First-principles data

Formula; Symmetry; System; Method; Remark; Result; measured
tin(IV) oxide; I4/m, tetragonal; -; GW (G0W0 from r²SCAN); -; calculated direct gap Eg,dir 4.007 eV; SnO2 (rutile, P42/mnm): band gap 3.54 eV (298 K, direct)
Li2TaO3; Immm, orthorhombic; -; PBEsol; -; mean density of states in a window of roughly ±0.2 eV centred on EF 0.190 states/eV per atom; -
NiPbH6; R-3m, rhombohedral; -2.4% (10-10) biaxial strain; HSE06+BSE; -; real part of the complex refractive index at 589 nm with excitonic effects 3.401; -
V5RhGa2; P-4m2; -; v2-sregTM; -; mean density of states in a window of roughly ±0.2 eV centred on EF 0.635 states/eV per atom; -
Mg2ZrPbO6; R3, rhombohedral; +1% (0001) biaxial strain; RS-DDH; -; calculated direct gap Eg,dir 4.428 eV; -
VW4Ge3; I4/mcm, tetragonal; -1.5% (001) biaxial strain; SevenNet-0 (machine-learned potential); -; "energy relative to the unstrained structure 6.232 meV per atom; mean in-plane normal stress in the tension-positive convention -4.409 GPa"; -
Ta5Mn4Co; P4/mmm, tetragonal; P = 16 GPa; TPSS; -; "mean density of states in a window of roughly ±0.2 eV centred on EF 0.331 states/eV per atom; spin polarisation in the vicinity of the Fermi level 27.18 %; max. atomic spin moment ms 1.278 μ_B"; -
V2WMn2; R-3m, rhombohedral; at the lattice parameters of V2WMo2; r²SCAN+rVV10; doubtful; "mean density of states in a window of roughly ±0.2 eV centred on EF 0.771 states/eV per atom; spin polarisation in the vicinity of the Fermi level -17.14 %; max. atomic spin moment ms 3.492 μ_B"; -
Ag2CuAl2; I4/mmm, tetragonal; -; HSE06; -; formation energy from the elements 0.0 eV atom⁻¹; -
MgScNO; Pbcm, orthorhombic; -; OFR2; doubtful; hole effective mass mh* harmonically averaged over directions 0.502 mₑ; -
G-phase MnAl12; -; ε_[111] = -1.5%, uniaxial; MS-PBEl; -; calculated bandgap 0.0 eV; -
MgZn4Se4Te; R3m; on the lattice of CdZn4Se4Te; PBEsol; doubtful: the gap is so narrow that the bands may be inverted; hole effective mass mh* harmonically averaged over directions 0.332 mₑ; -
Ti3NbSi2; Fmm2, orthorhombic; -; PET-OMat-S (machine-learned potential); -; "Voigt–Reuss–Hill shear modulus 93.52 GPa; E_VRH 232.8 GPa; ν_VRH 0.245; vL (polycrystal) 7.354 km s⁻¹; polycrystalline shear wave velocity 4.275 km s⁻¹; Debye characteristic temperature from elastic data 562.4 K"; -
MoZrNbN2; R3m, rhombohedral; -; BEEF-vdW; -; calculated bandgap 0.0 eV; -
orthorhombic silver aluminium oxide; -; -; r²SCAN; -; volume per atom 13 Å³ per atom; volume 12.73 Å³/atom (diffraction)
AgPSe; Pnma, orthorhombic; -0.8% (001) biaxial strain; MACE-MPA-0 (machine-learned potential); -; "energy relative to the unstrained structure 0.430 meV per atom; mean in-plane normal stress in the tension-positive convention -0.382 GPa"; -